| compound | space group | system | theory | remark | result | observed |
|---|---|---|---|---|---|---|
| InAsO4 | I41/amd | - | HSEsol | - | calculated direct gap E_g,dir 3.700 eV | - |
| Cd5S3Se2 | Imm2 | - | hybrid DFT (HSE06) | - | calculated direct gap E_g,dir 1.673 eV | - |
| orthorhombic rubidium lithium vanadium sulfide Rb2LiVS4 | Fddd, orthorhombic | (010) surface plane, 16.3 Å thick film | hybrid DFT (HSE06) | - | calculated direct gap E_g,dir 2.133 eV | - |
| 2H-tungsten telluride | - | 2D form, 2-layer stack | PBE0@PBE | - | calculated direct gap E_g,dir 2.160 eV | - |
| orthorhombic strontium oxide SrO3 | Aea2, orthorhombic | (100) surface plane, 8.8 Å thick film | hybrid DFT (HSE06) | - | calculated direct gap E_g,dir 4.432 eV | - |
| orthorhombic francium copper oxide FrCuO | Cmcm, orthorhombic | (100) surface plane, 12.2 Å thick film | hybrid DFT (HSE06) | - | calculated direct gap E_g,dir 1.664 eV | - |
| tetragonal sodium indium gallium selenide Na2InGaSe4 | I-4, tetragonal | - | PBEsol+D3(BJ) | - | calculated direct gap E_g,dir 1.581 eV | - |
| rhombohedral sodium zirconium chloride | R-3, rhombohedral | 2D form, 2-layer stack | r2SCAN+D3(BJ)-ATM | - | calculated direct gap E_g,dir 4.262 eV | - |
| rhombohedral Zn4HgS3Te2 | R3m, rhombohedral | - | hybrid DFT (HSE06) | - | calculated direct gap E_g,dir 0.950 eV | - |
| rhombohedral potassium bismuth telluride KBiTe2 | R-3m, rhombohedral | (11-20) surface plane, 6.8 Å thick film | HSE12 | - | calculated direct gap E_g,dir 1.327 eV | - |
| tetragonal tin mercury selenide SnHg3Se4 | I-42m, tetragonal | - | hybrid DFT (HSE06) | - | calculated direct gap E_g,dir 1.583 eV; m_h* (harmonic average over directions) 0.708 m0 | - |
| monoclinic In3P2As | Cc, monoclinic | (010) surface plane, 18.9 Å thick film | hybrid DFT (HSE06) | - | calculated direct gap E_g,dir 1.430 eV | - |
| rhombohedral potassium iridium sulfide KIrS2 | R-3m, rhombohedral | (11-20) surface plane, 9.3 Å thick film | hybrid DFT (HSE06) | - | calculated direct gap E_g,dir 1.329 eV | - |
| triclinic AlAuClBr3 | P1, triclinic | 2D form, 2-layer stack | HSE06+D3 | - | calculated direct gap E_g,dir 4.423 eV | - |
| monoclinic Hg3S2Te | Cc, monoclinic | (010) surface plane, 6.5 Å thick film | HSEsol | - | calculated direct gap E_g,dir 1.624 eV | - |
| monoclinic ZrSSe | P2/m, monoclinic | 2D form, 2-layer stack | HISS | - | calculated direct gap E_g,dir 1.709 eV; m_h* (harmonic average over directions) 0.226 m0 | - |
| TlCdBr3 | Pnma | (010) surface, 8.2 Å film | hybrid DFT (HSE06) | doubtful: a label or description may not fit the structure that was computed | calculated direct gap E_g,dir 4.602 eV | - |
| monoclinic Al2Ga3As4Sb | Cm, monoclinic | (010) surface plane, 6.1 Å thick film | hybrid DFT (HSE06) | - | calculated direct gap E_g,dir 1.163 eV | - |
| Rh2O3 | Pbcn | (100) surface, 7.2 Å film | DFT (PBEsol) | - | calculated direct gap E_g,dir 0.312 eV | bulk Rh2O3 (III, Pbca): band gap 1.2 eV |
| monoclinic lanthanum dititanate | C2/m, monoclinic | (110) surface plane, 17.3 Å thick film | HISS | - | calculated direct gap E_g,dir 6.133 eV | bulk La2Ti2O7 (monoclinic perovskite, P21): band gap 3.8 eV |
| Cs2OsO2Cl4 | I4/mmm | - | HISS | - | calculated direct gap E_g,dir 4.242 eV; m_h* (harmonic average over directions) 3.275 m0 | - |
| B-tantalum(V) oxide | - | (001) surface plane, 8.1 Å thick film | DFT (r2SCAN) | - | calculated direct gap E_g,dir 3.466 eV | bulk Ta2O5 (Amm2): band gap 4.0 eV (powder, diffuse reflectance) |
| MgHf2O5 | Cmcm | - | optB88-vdW | - | calculated direct gap E_g,dir 4.975 eV | - |
| monoclinic SnHf2SSe5 | Cm, monoclinic | 2D form, 2-layer stack | HSE06+D3 | - | calculated direct gap E_g,dir 1.482 eV | - |